{"formula": "Y2Pt2In3 intermetallic", "sg": "C2/m", "case": "(001) face, slab thickness = 13.6 Å", "xc": "HISS", "work function [eV]": 4.09}
{"formula": "Ir2CoGa4 intermetallic", "sg": "R-3m", "case": "ruthenium substitutional on iridium, 1 out of 8", "xc": "r2SCAN", "lattice constant a [Å]": 4.188, "lattice constant c [Å]": 20.03, "mean distance from the doped site to its 11 nearest neighbours [Å]": 2.631, "change in volume per atom [%]": -0.190}
{"formula": "Sr6PdNi intermetallic", "sg": "P-31c", "case": "neutral strontium-site vacancy, 32-site supercell, all Δμ = 0 relative to the elemental phases", "xc": "PBEsol", "formation energy [eV]": 1.93}
{"formula": "ReOCl4", "sg": "I4", "xc": "r²SCAN+rVV10", "calculated widest gap near the Fermi level [eV]": 0.771, "calculated gap between filled and empty levels [eV]": 0.771}
{"formula": "In2PAs", "sg": "Pmn21", "case": "(100) surface, 8.5 Å film", "xc": "HISS", "ionization potential [eV]": 5.73}
{"formula": "strontium beryllium nitride (SrBe2N2)", "sg": "I4/mcm", "case": "(100) face, slab thickness = 8.4 Å", "xc": "r2SCAN", "ionization potential [eV]": 4.62}
{"formula": "PdAuCuSn4", "sg": "P2/m", "xc": "PET-MAD-S 1.6 (machine-learned potential)", "shear modulus (Hill average) [GPa]": 25.54, "Young's modulus (Hill average) [GPa]": 69.35, "highest zone-centre vibration of the computed cell [cm⁻¹]": 209.1, "energy of mixing from Pd2CuSn4 and Au2CuSn4 in the R-3m structure [meV/atom]": -3.513, "Poisson's ratio (Hill average)": 0.358, "longitudinal speed of sound in a polycrystal [km/s]": 3.545}
{"formula": "Y3UBi4", "sg": "Pm-3m", "xc": "r2SCAN", "Poisson's ratio (Hill average)": 0.246, "longitudinal speed of sound in a polycrystal [km/s]": 3.454, "transverse speed of sound in a polycrystal [km/s]": 2.004, "elastic Debye temperature [K]": 207.9}
{"formula": "Co5Ni", "sg": "P-62m", "xc": "HSE06", "remark": "doubtful: it includes the strain energy of another functional's geometry", "formation energy [eV/atom]": 0.04}
{"formula": "Cu4Zn5 intermetallic", "sg": "I4/mmm", "case": "(110) face, slab thickness = 11.2 Å", "xc": "SCAN+rVV10", "calculated band gap [eV]": 0.00}
{"formula": "Co3Pd", "sg": "I4/mmm", "case": "Cu substituting for Co (site 2 of 2), 16.7% Cu", "xc": "HSE06", "remark": "doubtful: the cell isn't fully relaxed", "density of states within about 0.4 eV of the Fermi level [states/eV per atom]": 0.300, "spin polarisation near the Fermi level [%]": -33.52, "net spin moment of the cell [μB]": 10.89, "largest spin moment on one atom [μB]": 2.375}
{"formula": "zirconium tantalum carbide (ZrTa2C)", "sg": "Cmmm", "xc": "PBEsol+SOC", "density of states within about 0.2 eV of the Fermi level [states/eV per atom]": 0.551, "mean Fermi velocity [10⁵ m/s]": 3.456}
{"formula": "CoPdNi4", "sg": "P4mm", "xc": "PBEsol", "density of states within about 0.4 eV of the Fermi level [states/eV per atom]": 1.349, "spin polarisation near the Fermi level [%]": -65.50, "shear modulus (Hill average) [GPa]": 102.5, "Young's modulus (Hill average) [GPa]": 266.8, "elastic constant C11 [GPa]": 384.9, "elastic constant C12 [GPa]": 109.2}
{"formula": "cadmium tin selenide (CdSn2Se3)", "sg": "I4/mmm", "xc": "LDA", "calculated band gap [eV]": 0.00}
{"formula": "Mo4STe7", "sg": "P1", "case": "neutral tellurium-site vacancy (site 7 of 7), 24-site supercell", "xc": "r²SCAN+rVV10", "mean outward shift of the defect site's first shell of neighbours [Å]": -0.090, "largest shift of a host atom [Å]": 0.115}
{"formula": "tin germanide (SnGe11)", "sg": "Cm", "case": "indium substitutional on tin, 1 out of 4", "xc": "GFN1-xTB (tight binding)", "density of states within about 0.4 eV of the Fermi level [states/eV per atom]": 0.118}
{"formula": "strontium tantalum oxide (Sr3Ta2O7)", "sg": "I4/mmm", "xc": "optPBE-vdW", "density of states within about 0.4 eV of the Fermi level [states/eV per atom]": 0.222}
{"formula": "wolframite-type GaTaO4", "sg": "P2/c", "case": "bismuth substitutional on gallium, 1 out of 4", "xc": "SCAN0", "calculated widest gap near the Fermi level [eV]": 4.737, "calculated gap between filled and empty levels [eV]": 4.737, "expt.": "undoped GaTaO4 (P2/c): band gap 4.61 eV (powder, diffuse reflectance)"}
{"formula": "hafnium nickel phosphide (HfNi4P2)", "sg": "P42/mnm", "case": "(001) face, slab thickness = 3.5 Å", "xc": "r²SCAN+rVV10", "density of states within about 0.2 eV of the Fermi level [states/eV per atom]": 0.862}
{"formula": "LaRh4In6", "sg": "I-42m", "case": "(100) surface, 10.3 Å film", "xc": "HSE06", "remark": "doubtful: it includes the strain energy of another functional's geometry", "surface energy [J/m2]": 1.40}
{"formula": "scandium cadmium selenide (Sc2CdSe4)", "sg": "I41/amd", "xc": "PBEsol", "lattice constant a [Å]": 7.904, "lattice constant c [Å]": 11.15}
{"formula": "Zr2Al2Si2C5", "sg": "R-3m", "xc": "r2SCAN", "formation energy [eV/atom]": -0.44}
{"formula": "Cu2GeS3", "sg": "Imm2", "case": "lead substitutional on germanium, 1 out of 5", "xc": "vdW-DF2", "remark": "doubtful: it includes the strain energy of another functional's geometry", "substitution energy [eV]": 0.21}
{"formula": "barium tin telluride (Ba2SnTe3)", "sg": "P-3m1", "case": "(11-20) face, slab thickness = 4.8 Å", "xc": "r²SCAN+SOC", "remark": "doubtful: it includes the strain energy of another functional's geometry", "surface energy [J/m2]": 0.31}